Simulation summary

Calculations on ordered CdSe0.75Te0.25 (P3m1) with DFT-PBEsol yield a minimum optical phonon frequency ω_min at the Γ point (imaginary modes negative) of 24.02 cm^-1. With RPBE, we obtain for Sn3S2Se (P-3m1) (-0.5% uniaxial strain along [11-20]) a calculated E_g of 0.00 eV. Calculations on NaLaSeTe (R3m) with PET-MAD-S 1.6 (machine-learned potential) yield an incompressibility of 32 GPa. With DFT-PBEsol, we obtain for orthorhombic-I HfO2 (Pbca) (+1.6% biaxial strain in the (100) plane) a lattice constant a of 5.062 Å, a b of 5.333 Å, a unit-cell parameter c of 10.23 Å, a volumetric mass density of 10.13 g/cm^3, an average nearest-neighbor distance ⟨d_NN⟩ of 2.094 Å and a smallest first-neighbour distance of oxygen of 2.051 Å. Experimentally, HfO2 (Pbca) has a = 5.06, b = 10.017, c = 5.228 Å (diffraction, on the paper's own axes). Experimentally, unstrained HfO2 (tetragonal, P42/nmc) has a density of 10 g/cm³. Calculations on ordered W0.5Mo0.5 (Cmmm) (+1.6% biaxial strain in the (100) plane) with DFT-r2SCAN (remark: doubtful) yield an energy relative to the unstrained structure of 13.54 meV atom⁻¹. With SevenNet-l3i5 (machine-learned potential), we obtain for ZrO2 (Fm-3m) (on the lattice of CeO2) a Hill-averaged shear modulus G_H of 53.97 GPa, a polycrystalline Young's modulus (Hill) of 140.5 GPa, an elastic constant C11 of 406.4 GPa, an elastic constant C12 of -25.98 GPa, an elastic constant C44 of 9.68 GPa and a Hill-averaged Poisson ratio of 0.302. As measured, unstrained ZrO2 (cubic, Fm-3m) has a Young's modulus of 200 GPa (ceramic, 293 K), a C11 of 410 GPa (single crystal), a C12 of 110 GPa (single crystal), a C44 of 60 GPa (single crystal, Y2O3-stabilised, 4-20 wt% Y2O3) and a Poisson's ratio of 0.32. As measured, unstrained ZrO2 (monoclinic, P21/c) has a shear modulus of 97 GPa (polycrystal, extrapolated to zero porosity). Calculations on a 2D sheet of ZrSSe (+3% biaxial strain in its plane) with rSCAN yield a hole effective mass m_h* harmonically averaged over directions of 0.252 m₀, an energy relative to the unstrained structure of 19.13 meV atom⁻¹ and an average in-plane stress (tensile positive) of 2.406 N/m. With PET-MAD-S 1.6 (machine-learned potential), we obtain for cubic perovskite cesium tin fluoride a ΔE_f of -2.62 eV atom⁻¹. Calculations on AlNbTe4 (I222) (+4.5% shear strain between [010] and [001]) with DFT-r2SCAN yield a calculated direct band gap of 0.811 eV. With PET-OMat-S (machine-learned potential), we obtain for WNb (Pm-3m) an average volume per atom of 17.1 A^3/atom. With DFT-PBE, we obtain for Mg2GeSiO6 (R3) (-0.5% biaxial strain in the (0001) plane) a CBM effective mass of 0.41 m₀. Calculations on Sr2TiMnO6 (P4/mmm) with DFT-PBE (remark: not the ground state; doubtful: it includes the strain energy of another functional's geometry) yield a ΔE_f of -2.69 eV atom⁻¹. With MACE-MPA-0 (machine-learned potential), we obtain for Pb2ZrTiO6 (P4/mmm) (remark: without LO-TO splitting) a highest phonon wavenumber at q = 0 (without LO–TO splitting) of 717 cm^-1. With SevenNet-0 (machine-learned potential), we obtain for a 2D sheet of ordered InSe0.5S0.5 (remark: without LO-TO splitting) a highest phonon wavenumber at q = 0 (without LO–TO splitting) of 269 cm^-1. With DFT-PBE, we obtain for B6P (boron subphosphide) (R-3m) (remark: without LO-TO splitting) a highest phonon wavenumber at q = 0 (without LO–TO splitting) of 1042 cm^-1. With DFT-PBE, we obtain for TiCoIrAl (Pmmm) (-1% biaxial strain in the (010) plane) a maximum first-shell bond length around aluminum of 2.867 Å and an out-of-plane strain normal to (010) of 0.933 %. With PBE+D3(BJ), we obtain for ordered In0.5Ga0.5Se (R3m) (-2.4% biaxial strain in the (0001) plane, other dimensions held) a calculated E_g of 0.74 eV. Calculations on Sn5ZnO6 (P4mm) with PBE0@PBE yield a calculated direct band gap of 2.683 eV. With RPBE, we obtain for hexagonal close-packed tantalum metal an average volume per atom of 19.0 A^3/atom. In experiments on Ta (P-421m), the volume is 18.44 Å³/atom (295 K, diffraction). With DFT-PBE, we obtain for ordered Ni2Ge0.5Si0.5 (P-6m2) a lattice constant a of 3.970 Å, a unit-cell parameter c of 5.049 Å, a volumetric mass density of 8.084 g/cm^3 and an average nearest-neighbor distance ⟨d_NN⟩ of 2.354 Å. Calculations on Ba2YTaO6 (barium yttrium tantalate) (Fm-3m) with DFT-PBEsol yield a volumetric mass density of 7.098 g/cm^3, an average nearest-neighbor distance ⟨d_NN⟩ of 2.215 Å, a lattice constant a of 8.431 Å and an average nearest-neighbor distance at the 6-coordinate Y site of 2.221 Å. Experiment gives it a = 8.42 Å (laboratory powder X-ray diffraction). Calculations on a sheet of VS2 (+3% biaxial strain in its plane) with DFT-HSE06 yield a CBM depth below vacuum of 6.34 eV. Calculations on LaFeAl2O6 (P4/mmm) with DFT-r2SCAN yield a magnetization M of 0.50 Bohr magnetons per atom. With r2SCAN+rVV10, we obtain for TaWMo2S8 (P3m1) (remark: doubtful) a D(E) averaged from about 0.4 eV below to about 0.4 eV above E_F of 0.166 states/eV per atom. Calculations on ZrTi6N7 (C2/m) (+1.6% biaxial strain in the (001) plane) with DFT-r2SCAN yield an average volume per atom of 10.1 A^3/atom. Calculations on Al3Ta3N8 (Pm) with DFT-PBEsol (remark: doubtful) yield a CBM effective mass of 2.71 m₀. With DFT-r2SCAN, we obtain for cubic Mn3Ga (Fm-3m) (remark: not the ground state) a magnetization M of 2.72 Bohr magnetons per atom. In experiments on Mn3Ga (cubic D0_3, Fm-3m), the saturation moment per atom is 0.133 μB (film, 300 K, on V-buffered MgO, possible atomic disorder). With MS2, we obtain for SbO2 (I41/amd) (remark: doubtful: it includes the strain energy of another functional's geometry) a total-energy difference E − E_C2/c of 252.4 meV atom⁻¹. Calculations on Al2In2BiAs2Sb (Pmm2) (-2% uniaxial strain along [010]) with PBE+D3 yield an energy relative to the unstrained structure of 2.575 meV atom⁻¹ and a uniaxial tensile stress (negative in compression) of -1.261 GPa. With MACE-MPA-0 (machine-learned potential), we obtain for HgGeSb2 (R3m) (+0.8% uniaxial strain along [0001]) an energy relative to the unstrained structure of 0.233 meV atom⁻¹ and a uniaxial tensile stress (negative in compression) of 0.282 GPa. Calculations on Ba2TiNbS6 (P-3m1) with WC (remark: doubtful) yield a D(E) averaged from about 0.2 eV below to about 0.2 eV above E_F of 0.110 states/eV per atom. Calculations on CuTaS3 (Pnma) with SevenNet-0 (machine-learned potential) yield an average volume per atom of 20.2 A^3/atom. In experiments on it, the volume is 19.80 Å³/atom (diffraction).